Task: estimate the r²SCAN result for ErMg [No. 221] (remark: 4f moments left out).
Answer: magnetic moment 0.00 Bohr magnetons per atom

Q: What does r2SCAN+rVV10 give for K3LiI4 [R3m] (remark: without LO-TO splitting)?
A: The ω$_{max}$(Γ) is 283 1/cm.

Q: What does r²SCAN give for Zr$_{5}$NiBi$_{3}$ [No. 193]?
A: The mean atomic volume is 21.8 Å³/atom.

Q: What does r²SCAN give for Sc$_{2}$TeO$_{6}$ [No. 162]?
A: The mean atomic volume is 11.3 Å³/atom.

Q: What does r²SCAN give for FeOsP8 [C2]?
A: The effective hole mass m$_{h}$* along the direction of largest mass is 1.066 m_e, the energy separation between the highest and second-highest valence bands at the VBM k-point is 1.14 eV and the n-type Fermi surface complexity factor N$_{v}$*K* is 3.8.

Q: What does r²SCAN give for alpha-PrB$_{3}$O$_{6}$ (remark: 4f moments left out)?
A: The magnetic moment is 0.00 Bohr magnetons per atom.

Task: estimate the HSE result for TlCa$_{2}$SbTe$_{4}$ [No. 11].
Answer: computed direct gap E$_{g}$^dir 0.96 eV

Task: estimate the r²SCAN result for PdP$_{3}$ [No. 204].
Answer: crystal density 4.84 g cm⁻³, energy relative to competing phases 81 meV/atom, cohesive energy 3.86 eV per atom and D(E$_{F}$) 0.48 per eV per atom
Measurements on PdP3 (Im-3) find a density of 5.787 g/cm³ (x-ray).

Q: What does r²SCAN give for Cs$_{3}$Pb$_{2}$F$_{7}$ [No. 36]?
A: The ΔH$_{f}$ is -2.73 eV per atom.

Q: What does r2SCAN+rVV10 give for SbTe [P-3m1]?
A: The spectral bandwidth of optical hyperbolicity is 0.00 eV, the C* value in CIELAB colour space is 3, the CIE L* is 88, the a* is 1, the b* (yellowness/blueness) is -3 and the flat-surface absorptance averaged over the solar spectrum is 32 %.

Q: What does r²SCAN give for CaZnNBr [No. 63]?
A: The magnetic moment is 0.00 Bohr magnetons per atom.

Q: What does anisotropic Eliashberg theory in PBEsol give for Th$_{3}$PbSb$_{2}$ [No. 164]?
A: The T$_{c}$ (aniso. Eliashberg) is 0.0 K.

Q: What does r2SCAN, for the best-conducting or the mean polarisation give for Pt4Zn3Ge5 [P-4m2]?
A: The lowest plasmon energy (best-conducting or mean polarization) is 16.89 eV.

Q: What does r2SCAN+rVV10 with independent particles and HSE06's gap, at 589 nm give for Cs2Sn2BrCl5 [P21/c] (gap: HSE06, wavelength: 589, thickness: 500)?
A: The n at 589 nm (for ħω < direct E$_{g}$) is 2.02 and the double refraction at 589 nm (if that is longer than the direct-gap wavelength) is 0.282.

Task: estimate the r2SCAN+rVV10 result for Cu2Se [P43212].
Answer: mean atomic volume 15.3 Å³/atom
Experimentally, Cu2Se (F-43m) has a volume of 16.60 Å³/atom (diffraction).

Q: What does r2SCAN's bands with HSE06's correction to the gap (with spin-orbit coupling) give for Lu$_{2}$O$_{2}$S [No. 164] (temperature: 300, carriers: holes, doping: 19)?
A: The computed E$_{g}$ (with SOC) is 4.12 eV.
In experiments on Lu2O2S (P-3m1), the optical gap is 4.48 eV (at an unstated temperature, by diffuse reflectance, on a powder).